First-principles data

| Compound | Space group | Case | measured | Method | Remark | Calculated bandgap [eV] |
|---|---|---|---|---|---|---|
| Al₂PSb(11-20) | R3m | 4.1 Å thick | - | HSE06 | - | 2.55 |
| SnGeO4 | Pmmm | - | - | HSE06@PBE | - | 2.50 |
| stishovite (SiO₂) | - | (001) surface plane, 8.0 Å thick | bulk SiO2 (P42/mnm): optical gap = 8.75 eV (single crystal, 290 K, optical absorption threshold) | PBEsol0 | - | 5.25 |
| Ga2NP | R3m | (11-20) surface, 5.3 Å film | - | vdW-DF-cx | - | 0.70 |
| TlInS₂-II(11-20) | - | 3.8 Å thick | bulk TlInS2 (C2/c): band gap = 2.2 eV (indirect) | WC | - | 1.62 |
| Si2GeN4 | Imma | - | - | HSE06@PBE | - | 3.04 |
| In₂AsP(11-20) | P3m1 | 4.2 Å thick | - | r2SCAN | - | 2.18 |
| CdCl₂ | R-3m | two-dimensional (2D) nanosheet, thickness of 2 layers | bulk CdCl2 (R-3m): band gap = 6.4 eV (single crystal, near-normal-incidence reflectance) | r²SCAN+D3(BJ) | - | 4.46 |
| HfSSe | P3m1 | two-dimensional (2D) nanosheet, thickness of 2 layers | - | PBE0@PBE | doubtful: the k-mesh, or the interpolation on it, may be too coarse | 2.11 |
| AlP | - | thin film exposing the (110) face, thickness ≈ 10 Å, Sb substituted for the outermost P | - | PBE | - | 0.00 |
| BaLi₂GeS₄ | I-42m | - | band gap = 3.66 eV (powder) | r²SCAN+D3(BJ) | - | 2.58 |
| wurtzite InP | P63mc | (10-10) surface, 10.8 Å film | InP (P63mc): band gap = 1.42 eV (nanostructure, 300 K, photoluminescence) | r²SCAN+SOC | - | 1.38 |
| NaBiF₆(001) | Fm-3m | 8.6 Å thick | - | HSE06@PBE | - | 5.41 |
| 3R-GaSe | - | two-dimensional (2D) nanosheet, 1-layer | GaSe (R3m): band gap = 3.5 eV (film, doped, 1 layer, 77 K, Scanning tunnelling spectroscopy) | r²SCAN+D4 | - | 2.57 |
| α-quartz GeO₂ | - | - | band gap = 6.6 eV (hexagonal, quartz type) | HSE06 | - | 4.90 |
| HfZr₄N₅ | Immm | - | - | vdW-DF | - | 0.00 |
| Sb2SeTe2 | R3m | sheet, 2 layers | bulk Sb2SeTe2 (alloy, R-3m): band gap = 0.42 eV (98 K, FTIR) | HSE06@PBE | - | 0.60 |
| CaF2 | Fm-3m | - | band gap = 12.0 eV | GW (G0W0 from PBE) | - | 10.69 |
| Mo | Im-3m | (110) surface, 8.9 Å film | bulk Mo (Im-3m): band gap = 0 eV (a metal, no gap) | r2SCAN | - | 0.00 |
| Ti₄S₄TeSe₃ | P3m1 | two-dimensional (2D) nanosheet, 1-layer | - | PBE+D3(BJ) | - | 0.00 |
| CdZnTe2 | I-42d | - | - | HSE06 | - | 1.88 |
| tsumgallite (HGaO₂) | - | (010) surface plane, 4.5 Å thick | HGaO2 (Pnma): band gap = 4.9 eV (nanostructure, UV-vis absorption) | HSE06@PBE | - | 4.59 |
| Sn3HgSeTe3 | Amm2 | - | - | HSEsol | - | 0.00 |
| scacchite (MnCl2) | R-3m | sheet, 3 layers | - | HSEsol | not the ground state | 4.39 |
| TiVGe₂Si₂ | F222 | - | - | MS2 | - | 0.00 |
| LaNdO₃ | P3m1 | - | - | LDA | - | 0.00 |
| GaAl₃N₄ | Pm | - | Al0.75Ga0.25N (alloy, wurtzite, P63mc): band gap = 5.25 eV (film, 300 K, deep-UV photoluminescence) | HSE06@PBE | - | 4.87 |
| AuAg(010) | Pmmn | 12.1 Å thick | - | PBE+D3(BJ) | - | 0.00 |
| Ga₂AlAs₃(100) | Imm2 | 8.0 Å thick | - | HSE06@PBE | - | 1.75 |
| rock-salt AlAs | Fm-3m | - | AlAs (F-43m): band gap = 2.16 eV | HSE06 | - | 0.00 |
| Ga₂AsBr | Pmn2₁ | - | - | GW (G0W0 from PBEsol) | - | 1.24 |
| Ge₃Sn₃N₈ | C2 | - | - | r2SCAN | - | 1.00 |